DFT results

| Formula | Space group | Case | Theory | Remark | Cell volume per atom [Å^3/atom] | experimental value |
|---|---|---|---|---|---|---|
| SnCdHgSe₃ | P3m1, trigonal | - | r2SCAN | - | 31.9 | - |
| Ba₃HfZr₂O₉ | Cmmm, orthorhombic | - | PBEsol | - | 14.6 | - |
| Ge₃Si | P4̄m2, tetragonal | - | PBEsol | - | 22.0 | - |
| HfCoNiSi2 | I-4m2 | -1.5% biaxial strain in the (100) plane | PET-OMat-S (machine-learned potential) | - | 13.2 | - |
| AgCrO₂ | C2/m, monoclinic | biaxially strained by +0.75% in the (010) plane | PBEsol | - | 11.6 | unstrained AgCrO2 (R-3m): volume 11.90 Å³/atom (diffraction) |
| HgS | P6₃mc, hexagonal | - | Stillinger-Weber (force field) | - | 25.1 | HgS (F-43m): volume 25.05 Å³/atom (diffraction) |
| Ba2NdSbO6 | R-3 | - | CHGNet 0.3.0 (machine-learned potential) | - | 16.3 | Ba2NdSbO6 (Fm-3m): volume 15.59 Å³/atom (diffraction) |
| Co₃Sn₂S₂ | R3̄m, rhombohedral | biaxially strained by +0.5% in the (0001) plane | PBE | - | 15.9 | unstrained Co3Sn2S2 (R-3m): volume 15.54 Å³/atom (diffraction) |
| Na₂ZnSiO₄ | Pc, monoclinic | biaxially strained by -2.4% in the (001) plane | MACE-MPA-0 (machine-learned potential) | - | 12.9 | unstrained Na2ZnSiO4 (Pc): volume 12.51 Å³/atom (diffraction) |
| CsRbBi₂F₈ | P2/m, monoclinic | biaxially strained by +0.5% in the (010) plane | CHGNet 0.3.0 (machine-learned potential) | - | 19.7 | - |
| YSc₅In₂N₈ | R3m, rhombohedral | - | PBE | - | 12.3 | - |
| Ta3Nb3Si4 | Amm2 | +0.8% biaxial strain in the (001) plane | r2SCAN | - | 16.0 | - |
| Ho₂Fe₇Ag₄In₁₂ | Cmmm, orthorhombic | - | PBE | - | 20.7 | - |
| MnCoNi₆ | Pmm2, orthorhombic | uniaxially strained by +1.5% along [001] | PET-OMat-S (machine-learned potential) | - | 11.1 | - |
| ScAlN₂ | P4/mmm, tetragonal | P = 9 GPa | PET-OMat-S (machine-learned potential) | - | 9.8 | - |
| wurtzite BeO | P63mc | -1% biaxial strain in the (0001) plane | PBEsol | - | 6.8 | unstrained BeO (P63mc): volume 6.90 Å³/atom (diffraction) |
| InSbSe₂Te | R3m, rhombohedral | - | r2SCAN+D3(BJ) | - | 27.9 | - |
| Dy₄NiGa₁₂ | Im3̄m, cubic | - | PBE | - | 18.6 | - |
| B1 AlN | - | - | PBE | - | 8.5 | AlN (P63mc): volume 10.43 Å³/atom (diffraction) |
| Li2TiF6 | P42/mnm | -4.5% biaxial strain in the (001) plane | PBE | - | 10.4 | unstrained Li2TiF6 (P42/mnm): volume 10.64 Å³/atom (diffraction) |
| Sb4S3Te3 | C2/m | +1% biaxial strain in the (001) plane | r2SCAN+D3(BJ) | - | 29.6 | - |
| LiRh3 | Imm2 | -0.8% biaxial strain in the (100) plane | PET-MAD-S 1.6 (machine-learned potential) | - | 13.1 | - |
| Li₁₂Mn₄SO₁₁ | Amm2, orthorhombic | - | PBEsol | not the ground state | 10.5 | - |
| cubic Sc₂O₃ | Ia3̄, cubic | - | CHGNet 0.3.0 (machine-learned potential) | - | 12.2 | volume 11.92 Å³/atom (diffraction) |